Q: What does r2SCAN+rVV10 give for the (100) surface of Ta5W (C2/m)?
A: The WF is 4.0 eV.

Q: What does Meep, on r2SCAN+rVV10 with the gap of HSE06 give for double perovskite LiSr₂ReO₆ (I4/m) (gap: HSE06, wavelength: 2000, pitch: 900, height: 1000)?
A: The flat-lens zone efficiency η under 2000 nm illumination is 40.7 %.

Q: What does HSE give for CuSbS₃ (R-3)?
A: The theoretical electronic band gap is 0.9 eV.

Task: estimate the r2SCAN+rVV10 result for YBiTe₃ (R3m).
Answer: magnetic moment per atom 0.0 μB/atom

Task: estimate the r2SCAN0 result for rhombohedral lanthanum aluminium oxide (R-3c).
Answer: theoretical electronic band gap 6.4 eV
Experimentally, it has a band gap of 5.6 eV (perovskite).

Q: What does at 0 K, r2SCAN give for lithium gallium diselenide (Pna2₁)?
A: The maximum r_ij^S is 2.39 pm/V, the max. n³r^S/ε (ε parallel to the field) is 3.63 pm/V and the clamped n³r along the optimal direction is 29.7 pm/V.

Q: What does r²SCAN give for Föppl-structure dilithium peroxide?
A: The crystal density is 2.39 g cm⁻³, the energy relative to the most stable decomposition products is -34 meV per atom and the atomization energy per atom is 3.74 eV atom⁻¹.
Measurements on it find a density of 2.3 g/cm³.

Task: estimate the AMSET without the carriers' screening of phonons (r2SCAN's bands fitted to HSE06's, with spin-orbit coupling) result for Cu₂GaAlSe₄ (I-4).
Answer: POP share of the total hole scattering rate at 900 K (pure crystal) 95 %, best-to-worst-axis S²σ ratio at 900 K from AMSET, at the hole concentration that maximises the best-axis S²σ 1.2, peak thermoelectric power factor (PF) for holes along the most favorable axis calculated with AMSET at 900 K 29.9 μW/(cm K²), hole conductivity σ_p from AMSET (10¹⁹ holes/cm³, 900 K) 18 S/cm and hole mobility at p = 10¹⁹ cm⁻³ and 900 K (AMSET) 12 cm²/Vs

Task: estimate the r2SCAN+rVV10 result for CaCdF4 (P4/mmm).
Answer: lowest zone-center optical phonon frequency 131 cm⁻¹ and highest optical phonon frequency for q → 0 including the nonanalytic term 452 cm⁻¹

Task: estimate the r²SCAN result for Sc₂BiSe (P6₃/mmc).
Answer: rigidity modulus 46 GPa and Young's modulus E 114 GPa

Q: What does r²SCAN give for Li6Si2O7 (P-421m)?
A: The atomic volume is 10 A^3/atom.
Experimentally, it has a volume of 9.68 Å³/atom (diffraction).

Q: What does r²SCAN give for LiTiPt2 (I4/mmm)?
A: The atomic volume is 14 A^3/atom.

Q: What does an independent-particle absorption spectrum (r2SCAN, shifted to HSE06's gap) give for copper aluminium ditelluride (I-42d) (gap: HSE06, wavelength: 1550, thickness: 500)?
A: The theoretical blueshift of the optical absorption onset from the electronic band gap is 0.16 eV, the real part of the complex refractive index at 1550 nm is 2.85 and the birefringence at 1550 nm is 0.014.
In experiments on it, the refractive index is 3.3 (chalcopyrite).

Q: What does the Boltzmann equation for a metal (on r2SCAN's electron-phonon coupling, with PBEsol's spin-orbit correction) give for Y₂W₂C₃ (C2/m)?
A: The electron MFP at 300 K (r²SCAN, incl. SOC correction if any) is 13.8 nm, the ρ_ph(300 K) is 23.81 μΩ-cm, the r2SCAN resistivity of a square wire of width 8 nm at 300 K, including any spin-orbit correction is 50.0 μΩ-cm, the τ_Drude (300 K, r2SCAN, SOC-corrected where applicable) is 26.2 fs, the ratio of worst-direction to best-direction resistivity in r2SCAN, after any SOC correction is 1.99 and the electrical resistivity due to phonon scattering at 300 K in the direction of highest conductivity (r²SCAN plus any spin-orbit coupling correction) is 18.79 μΩ-cm.

Q: What does r2SCAN+DMFT at 600 K with a fixed double counting give for MnSb₃ (Im-3)?
A: The change in resistivity ρ on lowering the assumed scattering rate from Γ to Γ/10 is 5 %, the DMFT-calculated S²/ρ in the PM phase at 600 K is 2.0 μW/(cm K²) and the electronic contribution to the thermal conductivity of the paramagnetic phase at 600 K (DMFT) is 6.6 W/(m K).

Task: estimate the r²SCAN result for Sc₃TaN₄ (P2/c).
Answer: crystal density 7.01 g cm⁻³, energy relative to the most stable decomposition products 40 meV per atom, atomization energy per atom 6.89 eV atom⁻¹ and DOS(E_F) 0.26 per eV per atom

Task: estimate the LDA result for Sc₂O (I4₁/amd) (compare: mixture).
Answer: volume V calculated within the local density approximation (LDA) 14.61 A^3/atom and LDA-calculated formation enthalpy ΔH_f at 0 K -2.296 eV atom⁻¹

Task: estimate the phonons at Γ and the response to a field (r2SCAN) result for Mg₂TeSe (R3m).
Answer: static relative permittivity supplied to AMSET 7.2 and effective polar optical phonon energy ħω_po 38 meV

Task: estimate the r2SCAN+rVV10 result for Dy3Rh2In3 (P-62m).
Answer: atomic volume 22 A^3/atom

Q: What does HSE give for trigonal dilithium hexafluorozirconate?
A: The theoretical minimum direct band gap is 9.06 eV.

Task: estimate the r²SCAN result for In₃GaN₄ (Cm).
Answer: magnetic moment per atom 0.0 μB/atom

Task: estimate the r²SCAN result for Sc₂OSe₂ (C2/m).
Answer: κ_lat along the a axis at 300 K from the phonon Boltzmann equation in r2SCAN 5.95 W/(m K), b-axis lattice thermal conductivity at 300 K from the Boltzmann transport equation with r2SCAN 10.74 W/(m K), c-axis lattice thermal conductivity at 300 K from the Boltzmann transport equation with r2SCAN 4.29 W/(m K), phonon MFP at 50% of cumulative κ_L at 300 K from the Boltzmann transport equation with r2SCAN 34.9 nm, direction-averaged phonon thermal conductivity of the isotopically pure crystal at 300 K from the Boltzmann transport equation with r2SCAN 7.29 W/(m K) and four-phonon scattering fraction for heat-carrying modes at 300 K from the Boltzmann transport equation with r2SCAN 7.4 %

Q: What does r²SCAN give for the (110) surface of Ca2Pd2In (C2/c)?
A: The WF is 2.6 eV.

Q: What does r²SCAN give for Li₂CdGeTe₄ (I-42m)?
A: The magnetic moment per atom is 0.0 μB/atom.

Q: What does Eliashberg theory (on r2SCAN's linear response, with PBEsol's spin-orbit correction) give for Y3Bi2Se (P-3m1)?
A: The Sommerfeld coefficient γ (r2SCAN, SOC-corrected where applicable) is 6.01 mJ/(mol K²), the T_c (anisotropic Eliashberg, r2SCAN, any SOC correction included) is 0.0 K, the r2SCAN electron-phonon coupling constant λ including any spin-orbit correction is 0.35, the isotropic Eliashberg T_c (r2SCAN, SOC-corrected where applicable) is 0.0 K, the λ × mean-squared phonon energy is 67.9 meV² and the logarithmic average phonon frequency ω_log in r2SCAN, including any spin-orbit correction is 12.4 meV.

Task: estimate the G0W0@r2SCAN result for tantalum(II) oxide (Pm-3m).
Answer: quasiparticle band narrowing at the Fermi energy (G₀W₀ on top of r²SCAN) 2 %, width of the occupied bands in r²SCAN-based single-shot GW 10.43 eV and G_0W_0(r²SCAN) QP spectral weight Z at the Fermi energy 0.714

Q: What does r2SCAN+rVV10, for its lowest face give for Rh₄In₃Ga (P4/mmm)?
A: The surface formation energy per unit area is 1.56 J/m² and the work function Φ is 4.81 eV.

Q: What does r2SCAN+U give for Cu₁₁Mn₁₃O₃₂ (R3)?
A: The atomic volume is 10 A^3/atom.

Task: estimate the r2SCAN+rVV10 result for Sb₃OTe₃ (P6₃/m).
Answer: crystal density 6.00 g cm⁻³, energy relative to the most stable decomposition products 150 meV per atom, atomization energy per atom 2.94 eV atom⁻¹ and DOS(E_F) 0.22 per eV per atom

Task: estimate the r²SCAN result for Lu₃Mn₃Ga₂Si (P-62m).
Answer: rigidity modulus 61 GPa and Young's modulus E 147 GPa

Task: estimate the r²SCAN result for the (10-10) surface plane of Hf₅Al₃N (P6₃/mcm).
Answer: specific surface energy 1.9 J/m²

Task: estimate the r2SCAN+rVV10 result for BaSn₂O₃ (C2/c).
Answer: atomic volume 20 A^3/atom